Calculated properties

Li2TiMoO6 (R-3) by PBEsol0 → computed direct band gap 3.819 eV
Li₂Nb₄O₁₁ (C2/m) by PBE+D3(BJ) → volume 13.3 A^3/atom
ordered Mg₀.₂₅Cd₀.₅Zn₀.₂₅O (Pm), +3% uniaxial deformation along [001] by MACE-MPA-0 (machine-learned potential) → strain energy 3.497 meV per atom, σ (uniaxial, tension positive) 2.626 GPa
Ge₂Bi₂Se₅ (Cm) by r²SCAN → computed direct band gap 0.603 eV
Mg2AgCd (Fm-3m) by revPBE+D3(BJ) → N(E) within ~0.2 eV of E_F 0.259 states/eV per atom, mean Fermi speed 13.03 10⁵ m/s
Gd2GeSi (Amm2) by PET-OMat-S (machine-learned potential) → bulk modulus K 64 GPa
ordered Ga₀.₈₇₅Al₀.₁₂₅P₀.₃₇₅As₀.₆₂₅ (Cm) by LDA (remark: doubtful: it includes the strain energy of another functional's geometry) → ΔH_f -0.36 eV per atom
WC-type NbN (P6̄m2), -3.6% (101̄0) biaxial strain, out-of-plane dimension fixed by PET-OMat-S (machine-learned potential) (remark: without LO-TO splitting) → top zone-centre optical mode 636 cm⁻¹
Ti3Cr2N5 (C2/m), +1.6% biaxial strain in the (010) plane by r²SCAN → magnetization M 0.43 μ_B/atom
PdNiGe2 (Pmc21), -4.5% biaxial strain in the (001) plane by r²SCAN → a 3.345 Å, b-axis length 5.800 Å, unit-cell parameter c 5.864 Å, mass density 9.061 g/cm³, ⟨d_NN⟩ 2.390 Å, min. Ge–1NN distance 2.361 Å
TaW₅Mo₂ (Pm), +2% (010) biaxial strain, out-of-plane dimension fixed by rev-vdW-DF2 → N(E) within ~0.2 eV of E_F 0.442 states/eV per atom
Hf₃N₂ (R3m), -1.6% isotropic strain within the (101̄0) plane by GGA-PBE → volume 13.7 A^3/atom
In₂Ga₄As₅Sb (P3m1), -1% uniaxial deformation along [112̄0] by r²SCAN → a 4.160 Å, unit-cell parameter c 20.59 Å, mass density 5.444 g/cm³, ⟨d_NN⟩ 2.519 Å, min. In–1NN distance 2.591 Å, longest In bond length in the first coordination shell 2.717 Å
InSbSe₂Te (R3m), -1% isotropic strain within the (0001) plane by GW (G₀W₀@PBE) (remark: doubtful: the step to a band edge, which was taken from another method's bands, may not hold here) → computed band gap 0.33 eV
Na₄AlVO₆ (F222) by LDA (remark: doubtful: it includes the strain energy of another functional's geometry) → ΔH_f -2.57 eV per atom
FeCoPt₂B₂ (Fmm2) by GGA-PBEsol → volume 10.6 A^3/atom
YSc3Al3N7 (R3m), +3.6% biaxial strain in the (0001) plane by GGA-PBEsol → a 3.202 Å, unit-cell parameter c 51.99 Å, mass density 4.346 g/cm³, ⟨d_NN⟩ 2.204 Å, min. Al–1NN distance 2.154 Å, longest Al bond length in the first coordination shell 2.179 Å
GaSe, sheet, +1.5% biaxial strain in its plane by PBE0@PBE → ionization potential 6.54 eV
LaSc₄InN₆ (C2/m) by MACE-MPA-0+D3(BJ) (machine-learned potential) → ΔH_f -1.55 eV per atom
NbPtS₄ (C2/m), under 1.5 GPa by LDA → N(E) within ~0.2 eV of E_F 0.620 states/eV per atom
ZnGeN₂ (P3m1), +1.6% uniaxial deformation along [112̄0] by PET-OMAD-S (machine-learned potential) (remark: without LO-TO splitting) → top zone-centre optical mode 755 cm⁻¹; vs observed: unstrained ZnGeN2 (Pna21): highest zone-centre phonon = 785.9 cm⁻¹ (single crystal, polarized micro-Raman)
CsCl-type TiCu by PET-OMat-S (machine-learned potential) → G_H 36.97 GPa, polycrystalline Young's modulus (Hill) 100.8 GPa, elastic stiffness constant C11 143.6 GPa, elastic stiffness constant C12 112.7 GPa, elastic stiffness constant C44 65.45 GPa, Poisson's ratio (Voigt–Reuss–Hill average) 0.363; vs observed: TiCu (amorphous): Young's modulus = 96.7 GPa (293 K), Poisson's ratio = 0.36 (293 K)
ordered PbSiSe₁.₅Te₁.₅ (Cm) by rVV10 → a 22.18 Å, b-axis length 3.761 Å, unit-cell parameter c 7.146 Å, mass density 6.183 g/cm³, ⟨d_NN⟩ 2.662 Å, angle β between the conventional lattice vectors a and c 100.7 deg
rock-salt RbBr, +2% isotropic strain within the (001) plane by PBE0@PBE → computed direct band gap 6.147 eV; vs observed: unstrained RbBr (Fm-3m): band gap = 7.2 eV